First-principles data

Ta10Ge7 [P-31m] by optB88-vdW -> theoretical band-gap energy 0.00 eV
CsMgBr3 (caesium magnesium bromide) [P63/mmc], (10-10) facet, 6.5 Å film by HISS -> theoretical band-gap energy 5.90 eV
orthorhombic TiVO<sub>4</sub> [C222<sub>1</sub>], (110)-oriented surface, film 9.2 angstroms in thickness by hybrid DFT (HSE06) -> theoretical band-gap energy 1.76 eV
orthorhombic WSTe [Pmma], freestanding sheet, 1-layer-thick film by HSE06+D3 -> theoretical band-gap energy 1.80 eV
monoclinic TaO<sub>2</sub> [P2<sub>1</sub>/c], (010)-oriented surface, film 4.8 angstroms in thickness by hybrid DFT (HSE06) -> theoretical band-gap energy 1.16 eV [measured: TaO2 (P42/mnm): band gap 0.3 eV (film, spectroscopic ellipsometry)]
V5Mo7 [C2/m], (100) surface, 12.9 Å film by HSE12s -> theoretical band-gap energy 0.00 eV
orthorhombic V<sub>11</sub>Ru [Immm] by hybrid DFT (HSE06) -> theoretical band-gap energy 0.00 eV
rhombohedral CaC<sub>6</sub>, (10-10)-oriented surface, film 5.0 angstroms in thickness by HSEsol -> theoretical band-gap energy 0.00 eV [measured: bulk CaC6 (R-3m): band gap 0 eV (a metal, no gap)]
rhombohedral La<sub>2</sub>PbSnO<sub>6</sub> [R3] by DFT (r2SCAN) -> theoretical band-gap energy 3.11 eV
monoclinic Hf<sub>2</sub>Zr<sub>2</sub>S<sub>5</sub>Te<sub>3</sub> [Pm] by HSE06+D3(BJ) -> theoretical band-gap energy 0.00 eV
PtZn3 [I4/mmm], (100) surface, 3.8 Å film by hybrid DFT (HSE06) -> theoretical band-gap energy 0.00 eV
tetragonal CaMgLa<sub>2</sub> [P4/mmm], (110)-oriented surface, film 8.5 angstroms in thickness by hybrid DFT (HSE06) -> theoretical band-gap energy 0.00 eV
K2AgVSe4 [Fddd], (100) surface, 5.9 Å film by DFT (PBEsol) (remark: doubtful: the gap is so narrow that the bands may be crossed or inverted) -> theoretical band-gap energy 0.14 eV
beta-RbCrCl<sub>3</sub>, (100)-oriented surface, film 12.0 angstroms in thickness by hybrid DFT (HSE06) (remark: not the ground state; doubtful: the cells may differ in a second way, such as a distortion that only some of them made, so their differences needn't come from the stated change) -> theoretical band-gap energy 3.07 eV
MoMnFeAl [F-43m], (110) surface, 8.2 Å film by DFT (r2SCAN) (remark: doubtful) -> theoretical band-gap energy 0.00 eV
tetragonal Ti<sub>4</sub>MnCo<sub>5</sub> [P4/mmm], (110)-oriented surface, film 4.2 angstroms in thickness by DFT (r2SCAN) (remark: doubtful) -> theoretical band-gap energy 0.00 eV